Computed values

When unstrained SZn (F-43m) is measured, the highest zone-centre phonon is 277 cm⁻¹ (Raman scattering at room temperature). We ran DFT-PBEsol on 10H-SZn ((0001) biaxial strain, ε = -0.8%) (remark: without LO-TO splitting) and found that its highest zone-center phonon frequency is 343 cm-1.
We ran r²SCAN+D3(BJ) on AlHgIS [P3m1] (remark: without LO-TO splitting) and found that its highest zone-center phonon frequency is 451 cm-1.
We ran DFT-HSE06 on Pt4RuTa [F-43m] (constrained to the TaRuNi4 lattice) (remark: without LO-TO splitting) and found that its highest zone-center phonon frequency is 517 cm-1.
We ran PET-OMAD-S (machine-learned potential) on HgAsP [P3m1] (remark: without LO-TO splitting) and found that its highest zone-center phonon frequency is 377 cm-1.
We ran DFT-r2SCAN on OPScSe2Te [P1] (remark: without LO-TO splitting) and found that its highest zone-center phonon frequency is 943 cm-1.
When AgAuInPd [I-4m2] ((100) biaxial strain, ε = -2.4%) is calculated with DFT-PBEsol (remark: without LO-TO splitting), the highest zone-center phonon frequency is 179 cm-1.
We ran PET-OMat-S (machine-learned potential) on As3Cd2KMg2 [R-3m] (remark: without LO-TO splitting) and found that its highest zone-center phonon frequency is 312 cm-1.
When Sr2AgAuPd2Si4 [C222] is calculated with SevenNet-l3i5 (machine-learned potential) (remark: without LO-TO splitting), the highest zone-center phonon frequency is 353 cm-1.
Measurements on unstrained KNbO3 (orthorhombic perovskite, Amm2) find a highest zone-centre phonon of 600 cm⁻¹ (ceramic, 300 K, Raman). When tetragonal KNbO3 (-2% strain applied along the [001] axis) is calculated with DFT-HSE06 (remark: without LO-TO splitting), the highest zone-center phonon frequency is 624 cm-1.
We ran DFT-PBEsol on MgNi2Ga [P4/mmm] (remark: without LO-TO splitting) and found that its highest zone-center phonon frequency is 352 cm-1.
We ran DFT-r2SCAN on BaLuO6Br [P312] (at 9 GPa) (remark: without LO-TO splitting) and found that its highest zone-center phonon frequency is 684 cm-1.
We ran DFT-PBEsol on PbSe5Sr4 [I4/m] (remark: without LO-TO splitting) and found that its highest zone-center phonon frequency is 149 cm-1.
Measurements on Ba2CdO6W (Fm-3m) at ambient pressure find a highest zone-centre phonon of 845 cm⁻¹ (powder, Raman). When Ba2CdO6W [I4/m] (pressure: 4 GPa) is calculated with DFT-PBEsol (remark: without LO-TO splitting), the highest zone-center phonon frequency is 837 cm-1.
When Pb3S4Sn [R-3m] is calculated with DFT-PBEsol (remark: without LO-TO splitting), the highest zone-center phonon frequency is 233 cm-1.
When Br6SrTh [R-3] (constrained to the SrThCl6 lattice) is calculated with DFT-HSE06 (remark: without LO-TO splitting), the highest zone-center phonon frequency is 195 cm-1.
When NbRu4Y3 [P4/mmm] is calculated with DFT-HSE06 (remark: without LO-TO splitting), the highest zone-center phonon frequency is 271 cm-1.
We ran DFT-r2SCAN on tetragonal Ge3Ru2 (remark: without LO-TO splitting) and found that its highest zone-center phonon frequency is 323 cm-1.
When Pb2SSe [C2/m] is calculated with DFT-r2SCAN (remark: without LO-TO splitting), the highest zone-center phonon frequency is 203 cm-1.
When Au2Pt3 [P-3m1] is calculated with PET-MAD-S 1.6 (machine-learned potential) (remark: without LO-TO splitting), the highest zone-center phonon frequency is 150 cm-1.
When Hg2SeTe5Zn4 [P3m1] is calculated with DFT-PBEsol (remark: without LO-TO splitting), the highest zone-center phonon frequency is 216 cm-1.
When Ag7Pt [Fm-3m] is calculated with DFT-PBEsol (remark: without LO-TO splitting), the highest zone-center phonon frequency is 190 cm-1.
We ran DFT-r2SCAN on TiSn3C4 [P3m1] (remark: without LO-TO splitting) and found that its highest zone-center phonon frequency is 724 cm-1.
When Al6AuBa [P4/mmm] is calculated with SOGGA (remark: without LO-TO splitting), the highest zone-center phonon frequency is 387 cm-1.
When Cl4CsKPd [Pmmm] is calculated with DFT (LDA) (remark: without LO-TO splitting), the highest zone-center phonon frequency is 348 cm-1.
When Cr2Ti3 [R-3m] is calculated with BEEF-vdW (remark: without LO-TO splitting), the highest zone-center phonon frequency is 279 cm-1.
We ran r²SCAN+D3(BJ) on Se4Sn3Te2 [P-3m1] (uniaxial strain ∥ [11-20]: +1.6%, transverse dimensions constant) (remark: without LO-TO splitting) and found that its highest zone-center phonon frequency is 240 cm-1.
We ran PET-OMAD-S (machine-learned potential) on Ga2In3P4Sb [R3m] (+1.6% biaxial (0001) strain at constant perpendicular cell length) (remark: without LO-TO splitting) and found that its highest zone-center phonon frequency is 340 cm-1.
When CSi5 [P3m1] is calculated with HSEsol (remark: without LO-TO splitting), the highest zone-center phonon frequency is 763 cm-1.
When In2Se [C2/m] is calculated with DFT-PBEsol (remark: without LO-TO splitting), the highest zone-center phonon frequency is 132 cm-1.
When CuKSe [P63/mmc] is calculated with DFT-PBEsol (remark: without LO-TO splitting), the highest zone-center phonon frequency is 199 cm-1.
We ran DFT-PBEsol on Ag2GeHgSe3Te [Cm] (pressure: 1 GPa) (remark: without LO-TO splitting) and found that its highest zone-center phonon frequency is 265 cm-1.
We ran DFT-r2SCAN on BaGa2O4 [P21] (remark: without LO-TO splitting) and found that its highest zone-center phonon frequency is 795 cm-1.